- In2AlBAs4 (Amm2), at 1 GPa: DFT (r2SCAN) volume 23 Å³ per atom
- Ag2Ru5 (I4/mmm): hybrid DFT (HSE06) volume 14 Å³ per atom
- InAl2P3 (P3m1), at 2 GPa: DFT (r2SCAN) volume 22 Å³ per atom
- ordered In0.2Ga0.8P (Imm2): DFT (r2SCAN) volume 21 Å³ per atom
- Cr3PtN (Pm-3m): DFT (LDA) (remark: not the ground state; doubtful) volume 11 Å³ per atom
- Mg2CdO3 (P-3m1), (10-10) plane strained biaxially by +1.6%: DFT (r2SCAN) volume 11 Å³ per atom
- In2Ga4Sb5P (Cm): DFT-PBEsol volume 29 Å³ per atom
- AuZn (P4/nmm): optB88-vdW volume 17 Å³ per atom [lab value: AuZn (Pm-3m): volume 16.23 Å³/atom (diffraction)]